DFT results

At the r2SCAN level, orthorhombic lanthanum trialuminide (#63) shows a formation energy from the elements of -0.47 eV/atom. In experiments on LaAl3 (P63/mmc), the formation enthalpy is -176 kJ/mol (powder, direct calorimetry). At the r2SCAN level, La6Co5GeC5 (Pmmm) shows a V/N of 18.7 Å^3/atom. At the PBEsol level, orthorhombic ZrSnGe (#63) shows a volumetric mass density of 7.12 g/cm^3 and a DOS at the Fermi level of 0.41 per eV per atom. According to r2SCAN, Li2AcV2O6 (P4/mmm) has a V/N of 10.9 Å^3/atom. According to r2SCAN, cubic CrTi2N4 (#227) has a bulk elastic modulus of 246 GPa. According to r2SCAN, monoclinic BaLa2Mn3N6 (#5) has a volumetric mass density of 5.99 g/cm^3, a ΔE vs. competing phases of 42 meV/atom and a cohesive energy of the solid of 5.02 eV/atom. At the HSE06+D3 level, cubic K4NaBi11Fe12O38 (#216) shows a maximum magnetic moment on an individual atom of 3.89 μB, a saturation magnetization of 0.00 T and an energy advantage of parallel spin alignment over the best alternative arrangement of -171 meV per magnetic atom. At the PBEsol level, orthorhombic Nb2MnBe2Al (#63) shows a shear modulus of 98 GPa and an elastic modulus (E) of 245 GPa. At the r2SCAN level, the (301) surface of GaTi4SbO12 (P2/m) shows a specific surface energy of 0.88 J/m². At the HSE06 level, BiRuO4 (P1) shows a V/N of 12.5 Å^3/atom. At the r2SCAN level, an orthorhombic Mn4IrAl(115) slab (#38) shows a specific surface energy of 1.86 J/m². According to r²SCAN+U, orthorhombic K2CoO3 (#63) has a bulk elastic modulus of 42 GPa. At the r2SCAN level, monoclinic PdHf2O6 (#14) shows a volumetric mass density of 9.09 g/cm^3, a ΔE vs. competing phases of 42 meV/atom and a cohesive energy of the solid of 6.41 eV/atom. At the r²SCAN+rVV10 level, zinc-blende AlP (F-43m) shows a bulk elastic modulus of 92 GPa. Measurements on it find a bulk modulus of 95 GPa. At the r²SCAN+U+rVV10 level, triclinic FeNb2O7 (#2) shows a formation energy from the elements of -2.48 eV/atom. At the r²SCAN+rVV10 level, cubic LiHgBi (#216) shows a net magnetization of 0.00 μB per atom. According to r²SCAN+rVV10, rhombohedral HfTiSe3 (#148) has a V/N of 21.5 Å^3/atom. According to r2SCAN, orthorhombic GdSbO3 (#62) has a formation energy from the elements of -2.43 eV/atom. According to r2SCAN, orthorhombic Ba3RhAs3 (#62) has a volumetric mass density of 5.63 g/cm^3, a ΔE vs. competing phases of 151 meV/atom, a cohesive energy of the solid of 3.94 eV/atom and a DOS at the Fermi level of 0.41 per eV per atom. At the r2SCAN level, trigonal LiMg2V3Fe2Ir4 (#164) shows a bulk elastic modulus of 177 GPa. According to r2SCAN, Ca2LuY2Co5C5 (P-4m2) has a V/N of 15.4 Å^3/atom. According to r2SCAN, orthorhombic lanthanum indate (#62) has a formation energy from the elements of -2.80 eV/atom. At the r2SCAN level, orthorhombic LaPrAl2O6 (#51) shows a V/N of 10.8 Å^3/atom. At the PBEsol+DMFT at 600 K, paramagnetic level, tetragonal Cu2SiO4 (#141) (double counting: following, bands: pbesol, kelvin: 600) shows a largest screened local moment along one axis from paramagnetic DMFT of 0.87 μB and a largest equal-time local moment ⟨m_z²⟩^(1/2) from dynamical mean-field theory (DMFT) of 0.94 μB.